Comparing methods with experiment: volume

rhombohedral Gd2Fe17 (R-3m)
- calculated, GGA-PBE: 13.53 Å³/atom
- calculated, r²SCAN: 13.84 Å³/atom
- expt.: 13.77 Å³/atom (diffraction)

C4H4ClN3 (P21/c)
- calculated, r2SCAN+rVV10: 10.27 Å³/atom
- expt.: 11.14 Å³/atom (125 K, diffraction)
- expt.: 11.87 Å³/atom (294 K, diffraction)

C6H4N3NaO3S (P21/c)
- calculated, r2SCAN+rVV10: 11.69 Å³/atom
- expt.: 12.19 Å³/atom (193 K, diffraction)

PrSF (P4/nmm)
- calculated, HSE: 18.06 Å³/atom
- calculated, r²SCAN: 18.44 Å³/atom
- calculated, GGA-PBE: 18.72 Å³/atom
- calculated, r2SCAN+rVV10: 18.26 Å³/atom
- calculated, GGA-PBEsol: 17.31 Å³/atom
- calculated, PET-OMat-S+D3(BJ) (machine-learned potential): 18.15 Å³/atom
- calculated, SevenNet-l3i5 (machine-learned potential): 18.63 Å³/atom
- expt.: 18.06 Å³/atom (diffraction)
- expt.: 18.13 Å³/atom (diffraction)